Simulation summary

* BaPd in Cmcm: DFT (PBEsol) formation energy from the elements -0.51 eV atom⁻¹
* calcite-type ScBO3, at 1.5 gigapascals: DFT (r2SCAN) V/N 10.0 A^3/atom; vs experiment: ScBO3 (R-3c) at ambient pressure: volume = 9.93 Å³/atom (diffraction)